[DFT (LDA)] ordered Zr0.5Ti0.5O2(100) surface [P-421m, tetragonal], 7.1 Å film: calculated lowest direct bandgap = 2.640 eV; vs observed: bulk Zr0.5Ti0.5O2 (alloy, Pbcn): band gap = 3.65 eV (diffuse reflectance at room temperature)
[DFT (r2SCAN)] Al3NbRu6Ti2 [P-3m1, trigonal], neutral antisite Al on the Ru sublattice (next to 4 Al, 1 Nb and 3 Ti), 36-atom cell, from the pure elements: E_form = 0.10 eV
[EAM (force field)] CoTa5(100) surface [C2/m, monoclinic], 9.6 Å film: surface energy = 2.52 J/m2
[PET-MAD-S 1.6 (machine-learned potential)] Ca2Cu2Sr [Cc, monoclinic], neutral antisite Cu on the Ca sublattice (3-fold site), 30-atom cell, from the pure elements: E_form = 1.16 eV